Crystal, Space group, Case, Theory, Remark, Result, experiment
GeLa3Pt3, P-1, -, MACE-MPA-0 (machine-learned potential), -, E_form -1.10 eV atom⁻¹, -
L12 Pd3Sn, -, "Mo dopant on a Pd site, 1 in 24", r²SCAN, "doubtful: the moment doesn't fit the electron count, so bands are partly filled on this k-mesh", total spin moment per cell 3.038 Bohr magnetons; largest atomic spin magnetic moment 1.988 Bohr magnetons, -
hexagonal cadmium telluride, -, -, HSE06+SOC, -, theoretical widest band gap in the vicinity of the Fermi level 1.324 eV; theoretical E_gap (HOMO-LUMO) 1.324 eV, "CdTe (wurtzite, P63mc): band gap = 1.53 eV (nanostructure, micro-photoluminescence)"
(11-20) La2O6PtZn surface, R-3, 8.5 Å film, WC, -, theoretical lowest direct band-gap energy E_dir 0.716 eV, -